ScFeGe (P-62m): calculated and measured properties

Lattice constant a. Calculations give 6.482 Å with PBE, 6.571 Å with LDA and 6.378 Å with PBEsol. In the lab it is 6.547 Å and 6.541 Å (hexagonal Fe2P-type, single crystal, powder X-ray diffraction).

Lattice constant c. Calculations give 3.898 Å with PBEsol, 3.446 Å with LDA and 3.966 Å with PBE. Measurements give 3.874 Å (2 K, neutron powder diffraction), 3.895 Å and 3.89 Å (hexagonal Fe2P-type, single crystal, powder X-ray diffraction).